Computed values

Sn4Ge4SeTe7 (Cm), -1.5% biaxial strain parallel to (100) by r²SCAN => volume 30.0 Å3/atom
PdPtS2 (Pmm2) by PET-OMat-S (machine-learned potential) => volume 19.2 Å3/atom
AuAg7InSb (Pm) by vdW-DF-C09 (remark: doubtful) => volume 18.8 Å3/atom
orthorhombic perovskite magnesium metatitanate by rigid-ion Morse (force field) => volume 10.1 Å3/atom [observed: MgTiO3 (R-3): volume = 10.26 Å³/atom (diffraction)]
FeAsS (P21/c), -0.75% biaxial strain in the (001) plane by PET-OMAD-S (machine-learned potential) => volume 13.7 Å3/atom [observed: unstrained FeAsS (P21/c): volume = 14.62 Å³/atom (diffraction)]
LaYAu2Bi4 (P4mm), under uniaxial strain of +1% in the [100] direction by PBEsol => volume 26.2 Å3/atom
MoNiSi4 (R-3m), at a pressure of 2 GPa by PET-OMat-S (machine-learned potential) => volume 14.4 Å3/atom
RbKPb2Cl6 (P4/mmm) by MACE-MPA-0 (machine-learned potential) => volume 37.3 Å3/atom
BiRuO3 (R3c), under uniaxial strain of -4.5% in the [0001] direction by PBEsol => volume 11.5 Å3/atom
MnFe2 (C2/m), -0.75% biaxial strain parallel to (001) by PET-OMat-S (machine-learned potential) => volume 11.1 Å3/atom
CdHgSSe (R3m), at a pressure of 2 GPa by Stillinger-Weber (force field) => volume 25.6 Å3/atom
Sc2InN3 (P-3m1), -1% biaxial strain parallel to (10-10) by PBEsol => volume 11.4 Å3/atom
PtPdSi2 (Pmn2_1), under uniaxial strain of -1% in the [100] direction by LDA => volume 14.5 Å3/atom
InB3N4 (Imm2), at a pressure of 3 GPa by r2SCAN+D3(BJ) => volume 10.5 Å3/atom
CuAlC2O6 (R-3) by LDA => volume 8.6 Å3/atom
beta-lead difluoride, initial structure: fluorite by PBEsol => volume 17.1 Å3/atom [observed: volume = 18.02 Å³/atom (diffraction)]
RbInClBr (P4mm) by PBEsol => volume 29.6 Å3/atom
RbGdCdSe3 (Cmcm) by PBE+U => volume 31.9 Å3/atom
CdZnSeTe (P3m1), -1% biaxial strain in the (0001) plane by PET-OMat-S (machine-learned potential) => volume 29.4 Å3/atom
calcite-type strontium carbonate (R-3c) by PBEsol => volume 14.3 Å3/atom [observed: SrCO3 (Pnma): volume = 12.84 Å³/atom (diffraction)]
HfO2 (Pca21), +2% biaxial strain in the (001) plane by SevenNet-0 (machine-learned potential) => volume 11.6 Å3/atom [observed: unstrained HfO2 (P21/c): volume = 11.53 Å³/atom (diffraction)]
Ba3ZrTi2O9 (Amm2), under uniaxial strain of -1% in the [100] direction by PBE => volume 14.0 Å3/atom
Fe2Co3Ni3 (P4mm) by PBE => volume 11.1 Å3/atom
PbGeSeTe (R3m) by PBE => volume 29.6 Å3/atom